Calculated properties

PET-MAD-S 1.6 (machine-learned potential) run on dimagnesium silicide (Mg2Si) (No. 225), uniaxial [001] strain of -3.6% finished: cell volume per atom = 21 Å3/atom [measured: unstrained Mg2Si (Fm-3m): volume = 21.34 Å³/atom (diffraction)]
rev-vdW-DF2 run on CsAuZnTe2 (Cmme) finished: cell volume per atom = 35 Å3/atom